NiFe (C2/m) by PBEsol => magnetic moment per atom 1.6 μB/atom; vs experiment: Fe0.5Ni0.5 (alloy, Fm-3m): saturation moment per atom = 1.65 μB (magnetisation)
TaMnGe4 (C2/m) by LDA => magnetic moment per atom 0.1 μB/atom
hexagonal chromium monosilicide (P6_3/mmc), (11-20) surface plane, 8.3 Å film by PBE => magnetic moment per atom 1.0 μB/atom
monoclinic Cr2TiS4 (C2/m), (001) surface plane, 5.3 Å film by PBEsol => magnetic moment per atom 0.5 μB/atom